Computed values

When a Ge-for-Pb substitution (Ge_Pb) (6-fold site) in red lead (Pb3O4) (1 in every 12 substituted) is calculated with HSE, the calculated largest energy gap near the Fermi level is 2.057 eV and the calculated electronic gap between occupied and empty levels is 2.057 eV. Measurements on undoped Pb3O4 (P42/mbc) find a band gap of 2.1 eV (diffuse reflectance spectroscopy).
When the (010) facet of Ta2WMo2 (Fmm2, No. 42) (film 4.6 angstroms in thickness) is calculated with r2SCAN+SOC, the specific surface energy is 2.91 J m-2.
We ran r2SCAN+SOC on the (110) surface of Ba5Ca (P4/mmm) (10.3 Å film) and found that its calculated bandgap is 0.00 eV.
We ran optB88-vdW on the (0001) facet of BaPb3 (R-3m, No. 166) (film 5.7 angstroms in thickness) and found that its WF is 2.91 eV.
When W substituting for Zn (4-fold site) in Zn2Mo3O8 (P63mc) (1 in 4) is calculated with vdW-DF-C09 (remark: doubtful: it includes the strain energy of another functional's geometry), the energy of substitution is 1.57 eV.
When the (100) facet of CaRh2Ge2 (P4/nmm, No. 129) (film 4.2 angstroms in thickness) is calculated with HSE, the average DOS within approximately ±0.2 eV of the Fermi level is 0.440 states/eV per atom.
We ran GGA-PBEsol on the (10-11) facet of ScPd3Au3 (R-3, No. 148) (film 11.8 angstroms in thickness) and found that its average DOS within approximately ±0.2 eV of the Fermi level is 0.472 states/eV per atom.
We ran GGA-PBEsol on BaNiZnGe2 (F222) and found that its volume is 19.6 Å3/atom.
When RbTlAu2I4 (I222) is calculated with GGA-PBEsol, the formation energy from the elements is -0.67 eV atom⁻¹.
We ran PET-OMAD-S (machine-learned potential) on Ca2RhAl (R3m, No. 160) and found that its isotropic shear modulus μ (Hill approximation) is 12.04 GPa, its E_VRH is 32.05 GPa, its c11 is 68.24 GPa, its c12 is 44.37 GPa, its c13 is 13.68 GPa and its c33 is 35.61 GPa.
When a Sn-for-Sb substitution (Sn_Sb) in In7As5Sb2 (C2/m, No. 12) (1 in every 4 substituted) is calculated with GGA-PBEsol, the average DOS within approximately ±0.4 eV of the Fermi level is 0.501 states/eV per atom.
When a neutral Pd vacancy (V_Pd) in Mg4Pd3 (R-3, No. 148) (periodic cell with 28 atoms) is calculated with WC (remark: doubtful), the average DOS within approximately ±0.4 eV of the Fermi level is 0.392 states/eV per atom.
We ran GGA-PBEsol on the (110) facet of Sc4ZrRh (C2/m, No. 12) (film 6.3 angstroms in thickness) and found that its calculated bandgap is 0.00 eV.
We ran GGA-PBEsol on the (110) facet of VMnFeAl (F-43m, No. 216) (film 4.0 angstroms in thickness) (remark: doubtful) and found that its WF is 4.69 eV.
When Ir4PtAl5 (P4/mmm) is calculated with HSE, the average DOS within approximately ±0.2 eV of the Fermi level is 0.122 states/eV per atom.
When C-type Tm2Si2O7 is calculated with SevenNet-l3i5 (machine-learned potential) (remark: not the ground state), the volume is 12.9 Å3/atom. Experiment gives it a volume of 12.69 Å³/atom (293 K, diffraction).
When HfTaVC2 (R3m, No. 160) is calculated with HSE03, the calculated bandgap is 0.00 eV.
When ordered In0.6Ga0.4As0.1P0.5Sb0.4 (C2, No. 5) is calculated with PET-OMat-S (machine-learned potential), the isotropic shear modulus μ (Hill approximation) is 28.43 GPa, the E_VRH is 71.74 GPa, the largest normal-mode wavenumber at the simulation cell's Brillouin-zone center is 301.1 1/cm, the In3Ga2As3Sb2–In3Ga2P3Sb2 mixing energy (I-4m2 endmembers as reference) is 1.886 meV per atom, the isotropic Poisson ratio (VRH) is 0.262 and the Vickers hardness (empirical model) is 4.292 GPa.
When K6AsBi (P-6m2, No. 187) is calculated with PET-OMat-S (machine-learned potential) (remark: without LO-TO splitting), the top zone-centre optical mode is 132 1/cm.
We ran HSE on Au2CuSn3 (C2/m) (remark: doubtful: it includes the strain energy of another functional's geometry) and found that its formation energy from the elements is -0.10 eV atom⁻¹.
When a neutral Al vacancy (site 2 of 3) in In4GaAl3N8 (Cm) (32-atom cell) is calculated with GGA-PBEsol (remark: doubtful: the cell, or its vacuum, may be too small for this result), the net spin magnetisation per cell is 1 Bohr magnetons and the maximum spin magnetic moment on a single atom is 0.468 Bohr magnetons.
When K2PdS2 (Pbam) is calculated with PET-OMAD-S (machine-learned potential), the isotropic shear modulus μ (Hill approximation) is 16.20 GPa, the E_VRH is 41.98 GPa, the isotropic Poisson ratio (VRH) is 0.296, the longitudinal sound speed in the polycrystalline material is 4.018 km s⁻¹, the transverse elastic wave velocity in the polycrystal is 2.163 km s⁻¹ and the elastic Debye temperature θ_D is 249.7 K.
We ran BEEF-vdW on ZnIn5As5Sb (Fmm2) (far pair) and found that its calculated electronic gap between occupied and empty levels is 0.000 eV.
We ran HSE on the (100) surface of MgPb2SSe2 (Imm2) (10.2 Å film) and found that its calculated bandgap is 0.65 eV.